[r2SCAN meta-GGA] TaPd2 (Immm), -1.5% uniaxial strain along [001]: volume = 15.4 A^3/atom [experiment: unstrained TaPd2 (Immm): volume = 15.36 Å³/atom (diffraction)]